Computed values

LDA predicts that Nb4AsP3 (C2) has a volume of 15.7 Å³ per atom. GFN1-xTB (tight binding) predicts that 10H-silicon carbide (P3m1) has a mean electron mass of 0.60 electron masses. Measurements on SiC (α, wurtzite, P63mc) find an electron mass of 0.6 m_e. PBEsol predicts that MnPtAgPb (P-42m) has a density of 13.17 g/cm³, a mean distance to the nearest neighbour of 2.832 Å, a lattice constant a of 6.952 Å and a lattice constant c of 5.898 Å. PET-OMat-S (machine-learned potential) predicts that Ba2RuTaO6 (P4/mmm) has a volume of 13.8 Å³ per atom. PET-OMat-S (machine-learned potential) predicts that Co2NiAgAl4 (Pmmm) (-0.5% [100] uniaxial strain) has a volume of 12.9 Å³ per atom. MACE-MPA-0 (machine-learned potential) gives PbHg4SeTe4 (R3m) an energy of formation of -0.19 eV per atom. PBE+D3 predicts that LaBiIn2O6 (P-3m1) has a mean electron mass of 0.57 electron masses. LDA predicts that Ni2CuSn (F-43m) (at 1.5 GPa) has a volume of 12.4 Å³ per atom. Measurements on Ni2CuSn (Fm-3m) at ambient pressure find a volume of 13.05 Å³/atom (diffraction).